DFT results

Calculations on thiourea (CH4N2S) [Pnma] (at 6 GPa) with r2SCAN+D4 yield a mean electron effective mass of 1.18 electron masses.

Calculations on URe2 [Cmcm] (+3% biaxial strain in the (001) plane) with HSE12s yield a calculated band gap of 0.0 eV.

Calculations on Pd3In2Sn3 [R-3m] (at 10 GPa) with optB88-vdW yield a calculated band gap of 0.0 eV.

With DFT-PBEsol, we obtain for MnFePtCo [Imm2] (-3.6% uniaxial strain along [100], other dimensions held) a net magnetic moment of 0.0 μB per atom.

Calculations on C10H24P2O4 [C2/m] (+1% uniaxial strain along [001]) with rVV10 (remark: doubtful) yield a hole mass (harmonic mean over directions) of 3.180 m_e.

With DFT-r2SCAN, we obtain for In7GaAs4P4 [Pm] a density of 5.110 g/cm³, a mean distance to the nearest neighbour of 2.537 Å, a lattice constant a of 7.288 Å, a lattice constant b of 4.210 Å, a lattice constant c of 13.95 Å and a β of the conventional cell of 99.96 °.

With DFT-PBEsol, we obtain for cadmium fluoride [Pnma] (+2% biaxial strain in the (010) plane) a volume of 12 Å³ per atom. Experiment gives unstrained CdF2 (Fm-3m) a volume of 13.03 Å³/atom (diffraction).

With MACE-MPA-0 (machine-learned potential), we obtain for Hf3ZrSi2Te2 [P3m1] (remark: without LO-TO splitting) a highest zone-center phonon frequency of 355 cm⁻¹.